Formula; Symmetry; System; Functional; Remark; Result; measured
Pb2HfTiO6; No. 99; +1.5% biaxial strain parallel to (100); r2SCANh; -; theoretical direct band gap 4.023 eV; -
MoCoSi; No. 216; -; PBEsol; -; total magnetic moment per atom 0.17 Bohr magnetons per atom; -
Pb2HfZrO6; No. 87; -; r2SCAN; doubtful: it includes the strain energy of another functional's geometry; enthalpy of formation -2.72 eV atom⁻¹; -
ordered Mg0.5Zn0.5O; No. 26; uniaxial strain ∥ [100]: +0.8%; PET-MAD-S 1.6 (machine-learned potential); -; lowest zone-centre optic mode frequency (negative when imaginary) 100.5 cm^-1; -
ZrSSe; P3m1; -; HSEsol; -; theoretical direct band gap 1.993 eV; -
Cd2Re2O7; No. 227; -; revPBE; -; total magnetic moment per atom 0.12 Bohr magnetons per atom; -
low cristobalite (SiO2); -; uniaxial strain ∥ [001]: -0.5%; non-SCC DFTB (tight binding); -; atomic volume 13.4 A^3/atom; unstrained SiO2 (P41212): volume = 14.27 Å³/atom (296 K, diffraction)
HgCl2; No. 166; -; vdW-DF-C09; -; "elastic stiffness constant C33 33.22 GPa; elastic stiffness constant C44 8.50 GPa; ν_H 0.348"; -
InGa2Al2N5; No. 8; -; PET-MAD-S 1.6+D3(BJ) (machine-learned potential); -; θ_D^el 645.4 K; -
In2GaAlO6; No. 8; -; PBEsol; -; atomic volume 11.2 A^3/atom; -
Ta; No. 225; -; optB86b-vdW; -; theoretical E_gap 0.00 eV; Ta (phase not stated): band gap = 0 eV (a metal, no gap)
In3GaAl2N6; No. 156; +2.4% biaxial strain parallel to (11-20); HSE06@PBE; -; theoretical E_gap 1.32 eV; -
Nb3VO8; Cmmm; +2.4% uniaxial strain along [001]; r2SCAN; -; total magnetic moment per atom 0.33 Bohr magnetons per atom; -
NaCl-type AgCl; -; +0.8% biaxial strain parallel to (111); r2SCAN; -; effective mass of electrons 0.29 m0; unstrained AgCl (Fm-3m): electron mass = 0.431 m_e (polaron mass, cyclotron resonance)
L12 PtPd3; -; -; PBE; -; "density of states N(E) averaged over approximately E_F ± 0.2 eV 1.993 states/eV per atom; Fermi-surface average of v_F 2.636 10⁵ m/s; modulus of rigidity (Hill average) 51.68 GPa; E_VRH 142.1 GPa; elastic stiffness constant C11 231.8 GPa; elastic stiffness constant C12 168.3 GPa"; -
Pb2SnTi3O9; No. 164; -; PBEsol; -; bulk elastic modulus 191 GPa; -
HfNiPb5; P4/mmm; -; PBE; -; "D_calc 11.56 g/cc; average nearest-neighbor distance 3.006 Å; unit-cell edge length a 4.704 Å; c-axis length 8.262 Å; mean first-shell distance ⟨R⟩ for the Pb site 3.298 Å"; -
ScGa2Al2N5; No. 2; -; PET-OMat-S+D3(BJ) (machine-learned potential); -; "transverse sound velocity v_t of the polycrystalline aggregate 5.183 km/s; θ_D^el 810.2 K"; -
MgZn4Se3Te2; R3m; -; PBEsol; -; "D_calc 5.096 g/cc; average nearest-neighbor distance 2.486 Å; unit-cell edge length a 4.153 Å; c-axis length 50.91 Å; average of the 4 shortest interatomic distances from the Zn site 2.530 Å"; -
ordered Sn0.5Ge0.5Se2; No. 164; -; PET-OMat-S (machine-learned potential); doubtful: it includes the strain energy of another functional's geometry; enthalpy of formation -0.20 eV atom⁻¹; -
CoNi2Al3; No. 123; under +4.5% shear between [100] and [001]; PBE; -; theoretical E_gap 0.00 eV; -
Pt10GaAlP2; No. 47; -; WC; -; theoretical E_gap 0.00 eV; -
GaAl7As4Sb4; No. 8; +3% (100) biaxial strain, out-of-plane dimension fixed; HSE06@PBE; -; theoretical direct band gap 0.915 eV; -
TaNbO5; No. 25; -; r2SCAN; -; "unit-cell edge length a 3.833 Å; b 12.98 Å; c-axis length 3.920 Å; D_calc 6.025 g/cc; average nearest-neighbor distance 1.879 Å; minimum first-shell coordination distance d_min of Ta 1.848 Å"; -
Cd2GeSiO6; No. 146; +2.4% axial strain along [0001] at fixed cross-section; PET-OMat-S (machine-learned potential); -; "E_strained − E_unstrained 4.177 meV atom⁻¹; σ (uniaxial, tension positive) 4.816 GPa"; -
Li6CTe; No. 187; -; r2SCAN; -; enthalpy of formation -0.20 eV atom⁻¹; -
Y2Fe3Co5B2; No. 191; -; PBE; -; atomic volume 12.6 A^3/atom; -
Zn2GaAl3O8; No. 8; -; PBE+D4; -; effective mass of electrons 0.32 m0; -
γ-Nb4N3; No. 139; -0.75% biaxial strain parallel to (110); PBE; -; "unit-cell edge length a 4.396 Å; c-axis length 8.586 Å; D_calc 8.279 g/cc; average nearest-neighbor distance 2.165 Å; minimum first-shell coordination distance d_min of N 2.147 Å; maximum first-shell bond length around nitrogen 2.199 Å"; "unstrained Nb4N3 (γ, I4/mmm): a = 4.386, c = 8.683 Å; unstrained NbN0.75 (alloy, γ, I4/mmm): density = 8.32 g/cm³ (pycnometric)"
RuNi; No. 123; uniaxial strain ∥ [100]: -1.5%; PBEsol; -; lowest zone-centre optic mode frequency (negative when imaginary) 185.3 cm^-1; -
FePt2Ni; No. 65; -; EAM (force field); -; atomic volume 12.7 A^3/atom; -
VSnSe3S; -; atomically thin sheet; PBE; -; "density of states N(E) averaged over approximately E_F ± 0.2 eV 0.423 states/eV per atom; spin polarization P close to the Fermi level 57.34 %; largest single-site spin moment (m_max) 1.161 μB"; -